Simulation summary

We ran HSE on α-Sb2Te3 and found that its calculated E_g^dir is 0.48 eV and its calculated fundamental gap including spin–orbit effects is 0.00 eV. When it is measured, the band gap is 0.3 eV (tetradymite, 298 K).

We ran HSE on Al10Zn3Ca3Te20 (space group P1) and found that its calculated E_g^dir is 2.34 eV.

We ran HSE on Sr3Cu2Al2O5Se2 (space group I4/mmm) and found that its calculated E_g^dir is 2.43 eV and its calculated fundamental gap including spin–orbit effects is 2.34 eV.

We ran HSE on Ca11KSb6 (space group I4/mmm) and found that its calculated E_g^dir is 0.47 eV.

When HgAsP (space group R3m) is calculated with HSE, the calculated E_g^dir is 1.57 eV.

We ran HSE on Sr3SbBO3 (space group P63/mmc) and found that its calculated E_g^dir is 3.03 eV and its calculated fundamental gap including spin–orbit effects is 2.76 eV.

When GaCd3S4Cl (space group I-4) is calculated with HSE, the calculated E_g^dir is 2.32 eV.

We ran r2SCANh on Ga20Y11AsO48 (space group P1) and found that its calculated E_g^dir is 4.54 eV, its ρ is 5.78 g/cc and its formation energy with respect to competing phases is 25 meV/atom.

We ran HSE on AgF2 (space group R-3m) and found that its calculated E_g^dir is 1.18 eV. As measured, AgF2 (alpha-AgF2, Pbca) has a band gap of 2.2 eV (ceramic, spectroscopic ellipsometry).

We ran r²SCAN on HfBeN2 (space group P3m1) and found that its calculated E_g^dir is 3.15 eV.

When Zn6SiCl16 (space group I-43m) is calculated with HSE, the calculated E_g^dir is 5.93 eV.

When BeLi2B4C4 (space group P21/m) is calculated with HSE, the calculated E_g^dir is 1.36 eV.

We ran HSE on Pt4Br7F9 (space group P1) and found that its calculated E_g^dir is 2.70 eV and its calculated fundamental gap including spin–orbit effects is 2.55 eV.

We ran HSE on RhEr2K3S6 (space group C2/m) (remark: 4f levels left out) and found that its calculated E_g^dir is 2.96 eV and its calculated fundamental gap including spin–orbit effects is 2.81 eV.

We ran HSE on MgRb4O3 (space group P-1) and found that its calculated E_g^dir is 2.80 eV and its calculated fundamental gap including spin–orbit effects is 2.72 eV.

When Nb3BiO9 (space group P21/m) is calculated with HSE, the calculated E_g^dir is 3.44 eV.

We ran HSE on MgAg2SiS4 (space group I-42m) and found that its calculated E_g^dir is 2.73 eV.

When RuNaO4 (space group I41/a) is calculated with HSE, the calculated E_g^dir is 1.80 eV.

We ran HSE06+D3 on NbAu4Sb4P7F48 (space group P1) and found that its calculated E_g^dir is 3.21 eV and its ρ is 3.97 g/cc.

We ran r2SCAN+rVV10 on ThOTe (space group P4/nmm) and found that its calculated E_g^dir is 0.59 eV. Measurements on it find an optical gap of 1.45 eV (at an unstated temperature, by optical absorption, on a single crystal).

When ordered Ba0.5Sr0.5Te (space group R-3m) is calculated with HSE, the calculated E_g^dir is 2.93 eV and the calculated fundamental gap including spin–orbit effects is 2.03 eV.

We ran HSE on CaB2O4(II) and found that its calculated E_g^dir is 7.93 eV.

We ran HSE on wolframite-type TaScO4 (space group P2/c) and found that its calculated E_g^dir is 5.83 eV and its calculated fundamental gap including spin–orbit effects is 5.82 eV.

We ran HSE on Bi2Te2S (space group P63mc) and found that its calculated E_g^dir is 0.73 eV. When Bi2Te2S (R-3m) is measured, the band gap is 0.22 eV (polycrystal, from the Seebeck coefficient against temperature).